Simulation summary

crystal	symmetry	case	functional	remark	result	expt.
PS	C2/c	at 3 GPa	HSE06+D3	-	average volume per atom 20 Å³ per atom	PS (C2/c) at ambient pressure: volume = 23.57 Å³/atom (diffraction)
Ba2CdH6	P-3m1	-	revTPSS	-	effective mass of electrons 0.37 m0	-
Mg2Zn3SSe4	R3m	-	r²SCAN	-	average volume per atom 23 Å³ per atom	-
Rb2Cu2HfS4	C222	-	HISS+SOC	doubtful	harmonic mean of the directional hole effective masses 1.693 m0	-
InGa3Te3S	P3m1	at 2 GPa	DD-PBE0	-	calculated direct band gap 1.140 eV	-
Fe3N	P6322	-	HSE	-	mean density of states in a window of roughly ±0.2 eV centred on EF 0.286 states/eV per atom; spin polarization around the Fermi energy -45.12 %; maximum local spin moment 3.268 μ_B	ordered moment = 2.2 μB (powder, for Fe, 4.2 K, time-of-flight neutron diffraction)
BaCaAuAs	F-43m	-	r²SCAN	-	ρ_calc 6.678 g/cm^3; average distance from each atom to its closest neighbor 3.311 angstrom; cell length a 7.645 angstrom; ⟨d⟩ from the As site to its 8 NNs 3.311 angstrom	-
wurtsalt ZnZrN2	P3m1	-	r²SCAN	-	ε∞ (isotropic average) 7.944; zero-frequency electronic refractive index (directional average) 2.819; linear birefringence (e-ray index minus o-ray index) -0.289	-
BeZn3S4	P-4m2	-	r2SCAN+D3(BJ)	-	enthalpy of formation -1.1 eV per atom	-
NaZnAsO4 (sodium zinc arsenate)	I-4	-2% uniaxial strain along [100]	HSEsol	-	calculated direct band gap 5.167 eV	-
Zr3SiO	Cmcm	-	MACE-MPA-0 (machine-learned potential)	-	min. optical phonon freq. at Γ (imag. as negative) 103.1 cm-1	-
BiAlO2S	P4mm	-	HSE	-	min. optical phonon freq. at Γ (imag. as negative) 123.8 cm-1	-